DFT results

Crystal & Space group & System & Functional & Remark & Result & lab value \\
\hline
CuGe$_{3}$Sr$_{2}$ & Fmmm & - & r2SCAN & - & superconducting transition temperature for μ* = 0.10 0.00 K; superconducting transition temperature for μ* = 0.16 0.00 K & - \\
Ag$_{2}$As$_{2}$BaSr & P-3m1 & holes & r²SCAN+SOC & The undoped crystal's own electrons and holes change the coefficient by 10 μV/K or more up to 10¹⁸ per cm³ at 600 K and up to 10¹⁹ at 900 K, and the second set's often at heavier doping and lower temperature too. Those values hang on the gap, and on giving electrons and holes the same relaxation time. r2SCAN usually makes a gap too narrow. HSE06 gives these bands a gap of 0.52 eV & thermoelectric power at 600 K and a carrier density of 1e+18 cm⁻³ 227 uV/K; thermoelectric power at 600 K and a carrier density of 1e+19 cm⁻³ 249 uV/K; thermoelectric power at 600 K and a carrier density of 1e+20 cm⁻³ 108 uV/K & - \\
AlCaHSi & P3m1 & - & r2SCAN & - & optical permittivity ε$_{opt}$ 12.1; ε$_{0}$ − ε$_{∞}$ 8.69; refraction index 3.48; refractive index anisotropy (Δn) 0.283; sub-gap reflectivity R 0.306; electronic part of the polarisability (α$_{el}$) 13.1 Å³ per formula unit & - \\
fcc H$_{3}$Sc & - & n-type conduction & HSE06+SOC & - & thermoelectric power at 600 K and a carrier density of 1e+18 cm⁻³ -13 uV/K; thermoelectric power at 600 K and a carrier density of 1e+19 cm⁻³ -13 uV/K; thermoelectric power at 600 K and a carrier density of 1e+20 cm⁻³ -14 uV/K; thermoelectric power at 600 K and a carrier density of 1e+21 cm⁻³ -20 uV/K & - \\
Cl$_{8}$Ga$_{2}$Ni & C2/c & at 300 K & r²SCAN+U+rVV10 & - & phonon frequency at which cumulative κ$_{lat}$ reaches 50% of the total 30 cm⁻¹; phonon frequency at which cumulative κ$_{lat}$ reaches 90% of the total 100 cm⁻¹ & - \\
K2TeS3 & P21/c & at 300 K & r²SCAN+rVV10 & - & median free path ℓ of the phonons that carry heat 12 nm; median phonon group velocity (heat-carrying modes) 1.4 km s⁻¹; median phonon scattering time for heat-carrying modes 7.0 ps & - \\
Ge$_{2}$O$_{6}$Zr & C2/c & n-type conduction & HSE06+SOC & - & thermoelectric power at 900 K and a carrier density of 1e+18 cm⁻³ -662 uV/K; thermoelectric power at 900 K and a carrier density of 1e+19 cm⁻³ -464 uV/K; thermoelectric power at 900 K and a carrier density of 1e+20 cm⁻³ -271 uV/K; thermoelectric power at 900 K and a carrier density of 1e+21 cm⁻³ -97 uV/K & - \\
Cs$_{4}$O$_{10}$Pa$_{3}$ & I4/mmm & - & r2SCAN & - & root-mean-square displacement of Cs along one axis at 0 K 0.041 Å; root-mean-square displacement of Pa along one axis at 0 K 0.026 Å; root-mean-square displacement of O along one axis at 0 K 0.066 Å & - \\
SnN2Se2 & C2/m & - & HSE06 & - & optical permittivity ε$_{opt}$ 5.19; refraction index 2.28; refractive index anisotropy (Δn) 0.804; sub-gap reflectivity R 0.152; electronic part of the polarisability (α$_{el}$) 17.1 Å³ per formula unit & - \\
Ge$_{2}$HfO$_{7}$Sr & C2 & - & r2SCAN & signs depend on the cell's orientation & r43 Pockels coefficient -2.17 pm/V; r32 Pockels coefficient -1.81 pm/V; r41 Pockels coefficient 1.47 pm/V; r52 Pockels coefficient 0.83 pm/V; r61 Pockels coefficient 0.80 pm/V; r22 Pockels coefficient -0.41 pm/V & - \\
Co$_{2}$O$_{8}$P$_{2}$Sr & P-1 & at 600 K & r²SCAN+U & - & lattice thermal conductivity (k$_{L}$) 1.3 W/(m·K); lattice thermal conductivity without isotope scattering 1.3 W/(m·K); lattice thermal conductivity at a crystallite size of 100 nm 1.2 W/(m·K); lattice thermal diffusivity (D$_{lat}$) 0.49 mm²/s; isochoric volumetric heat capacity 2.67 MJ/(m³ K); anharmonic phonon line width in % of frequency (heat-capacity-weighted average) 7.7 & - \\
Ag$_{5}$Ba$_{2}$LaS$_{6}$ & C2/m & - & r2SCAN & - & root-mean-square displacement of Ag along one axis at 0 K 0.050 Å; root-mean-square displacement of Ba along one axis at 0 K 0.041 Å; root-mean-square displacement of La along one axis at 0 K 0.036 Å; root-mean-square displacement of S along one axis at 0 K 0.054 Å & - \\
O$_{3}$PbZr & Pnma & - & r2SCAN & has imaginary modes & optical permittivity ε$_{opt}$ 5.93; refraction index 2.43; refractive index anisotropy (Δn) 0.028; sub-gap reflectivity R 0.174; electronic part of the polarisability (α$_{el}$) 10.5 Å³ per formula unit; ω$_{LO}$,max 639 cm⁻¹ & O3PbZr (Pbam): electronic permittivity = 4.8, refractive index = 2.18 (at 589 nm, middle principal value) \\
AsIn$_{2}$Sb & P-4m2 & - & r²SCAN+rVV10 & - & axial thermal expansivity (1/a)(da/dT) at 300 K 5.4 ppm/°C; linear thermal expansion coefficient α$_{b}$ at 300 K 5.4 ppm/°C; linear thermal expansion coefficient along the c axis at 300 K 4.7 ppm/°C & - \\
AlB$_{2}$GaO$_{6}$ & R-3 & - & r2SCAN & - & root-mean-square displacement of Ga along one axis at 298 K 0.056 Å; root-mean-square displacement of Al along one axis at 298 K 0.056 Å; root-mean-square displacement of B along one axis at 298 K 0.059 Å; root-mean-square displacement of O along one axis at 298 K 0.061 Å & - \\
tetragonal AuCl$_{3}$Cs perovskite & - & n-type conduction & HSE06+SOC & - & maximum power factor divided by relaxation time at 300 K 21 ×10¹⁰ W/(m K² s); maximum power factor divided by relaxation time at 600 K 37 ×10¹⁰ W/(m K² s); maximum power factor divided by relaxation time at 900 K 50 ×10¹⁰ W/(m K² s) & - \\
AgCO$_{3}$ & C2/c & - & r2SCAN & - & avg. on-site spring constant k of Ag 162 N/m; avg. on-site spring constant k of C 794 N/m; avg. on-site spring constant k of O 367 N/m & - \\
ZrTiO4 & P2/c & - & r2SCAN & - & root-mean-square displacement of Zr along one axis at 0 K 0.033 Å; root-mean-square displacement of Ti along one axis at 0 K 0.037 Å; root-mean-square displacement of O along one axis at 0 K 0.053 Å & - \\
gaudefroyite (B$_{3}$CCa$_{4}$Mn$_{3}$O$_{15}$) & - & - & r²SCAN+U & - & volume per atom 11 Å3/atom & volume = 11.01 Å³/atom (diffraction) \\
Th3N4 & R-3m & - & r2SCAN & - & gravimetric heat capacity at constant volume (298 K) 0.195 J/g·K & - \\
AgSSeY & P2$_{1}$ & at 300 K & r2SCAN & - & cutoff frequency for 50% of the phonon heat transport in 100 nm grains 49 cm⁻¹; cutoff frequency for 90% of the phonon heat transport in 100 nm grains 148 cm⁻¹ & - \\
BaClN$_{3}$ & P2$_{1}$/m & holes & HSE06+SOC & The holes are so heavy that they may hop rather than move in bands, which the calculation assumes & maximum power factor divided by relaxation time at 300 K 13 ×10¹⁰ W/(m K² s); maximum power factor divided by relaxation time at 600 K 17 ×10¹⁰ W/(m K² s); maximum power factor divided by relaxation time at 900 K 16 ×10¹⁰ W/(m K² s) & - \\
CaF$_{7}$Ta & P2$_{1}$/m & at 300 K & r2SCAN & - & κ$_{L}$ ∥ a (within one 100 nm grain) 1.1 W/(m·K); phonon thermal conductivity in the b direction inside one 100 nm grain 1.1 W/(m·K); lattice thermal conductivity along the c axis within a single 100 nm grain 1.2 W/(m·K) & - \\
CrGaS$_{3}$ & Pnma & at 300 K & r2SCAN & - & lattice thermal conductivity along the a axis 8.9 W/(m·K); LTC along the b-axis 34 W/(m·K); lattice thermal conductivity along the c axis 10 W/(m·K) & - \\